DFT results

| compound | symmetry | system | experiment | theory | remark | result |
|---|---|---|---|---|---|---|
| MgCu2TiS4 | I-4 | - | - | HSEsol | - | calculated lowest direct band-gap energy E_dir 2.503 eV |
| C13H12N2O2 | #2 | +1.6% biaxial strain in the (001) plane | - | r2SCAN+D3(BJ) | - | direction-averaged hole mass mh (harmonic mean) 4.447 m_e; E_strain 0.119 meV per atom; mean in-plane stress (negative in compression) 0.155 GPa |
| Cr1 N6 Zr5 | #12 | - | - | HSE06 hybrid DFT | not the ground state | density of states N(E) averaged over approximately EF ± 0.4 eV 0.219 states/eV per atom; electron spin polarization in an energy window around EF -6.40 %; maximum spin magnetic moment on a single atom 2.574 μ_B |
| Ag3 Bi2 Cu2 Ni1 | #160 | - | - | r2SCAN meta-GGA | - | calculated band gap Eg 0.00 eV |
| Au4CuGa | Cmmm | - | - | r2SCAN meta-GGA | - | density of states N(E) averaged over approximately EF ± 0.2 eV 0.306 states/eV per atom; Hill-averaged shear modulus GH 20.98 GPa; Young's modulus (Voigt–Reuss–Hill average) 60.01 GPa; Voigt-Reuss-Hill Poisson ratio ν_VRH 0.430; speed of sound (longitudinal, polycrystalline) 3.297 km/s; transverse acoustic velocity vT in polycrystalline form 1.152 km/s |
| Fe1 Ir4 | #12 | - | - | DFT (PBEsol) | - | transverse acoustic velocity vT in polycrystalline form 3.114 km/s; elastic-constant Debye temperature TD 432.2 K |
| Bi2 Fe1 O6 | #58 | - | - | r2SCAN meta-GGA | - | E_form -1.16 eV atom⁻¹ |
| VRuCoPt | Pmmm | - | - | HSE06 hybrid DFT | - | calculated band gap Eg 0.00 eV |
| Bi2 K1 La1 Li2 | #164 | - | - | r2SCAN meta-GGA | - | elastic-constant Debye temperature TD 201.8 K |
| Ag4CuNiSn2 | Pm | - | - | r2SCAN meta-GGA | - | minimum first-shell coordination distance d_min of Cu 2.658 Å; d_max from Cu to its first coordination shell 3.244 Å |
| As2 O3 | #160 | -1% uniaxial strain along [1-100] | - | HSE06+D3 | doubtful: two programs disagree under rVV10 | cell length c 11.42 Å |
| Co1 Ni1 Ta1 Ti1 | #216 | - | - | r2SCAN meta-GGA | - | magnetic moment 0.87 μ_B/atom |
| Au3 Co3 Sn2 | #6 | -2% uniaxial strain along [010] | - | HSE06 hybrid DFT | doubtful: the cells may be in different spin or electronic states, so their differences needn't come from the stated change | density of states N(E) averaged over approximately EF ± 0.4 eV 0.282 states/eV per atom; maximum spin magnetic moment on a single atom 1.903 μ_B |
| Ga1 In1 S3 | #169 | -2% biaxial strain in the (0001) plane | unstrained Ga1 In1 S3 (P61): band gap = 2.73 eV (imaging spectroscopic ellipsometry) | WC | - | calculated lowest direct band-gap energy E_dir 2.034 eV |
| Ag2 Au1 | #164 | - | - | DFT (PBEsol) | - | V/N 16.7 Å³ per atom |
| ordered Ca3Mo0.5W0.5O6 | #148 | +2% uniaxial strain along [11-20] | - | r2SCAN0 | - | calculated lowest direct band-gap energy E_dir 5.142 eV |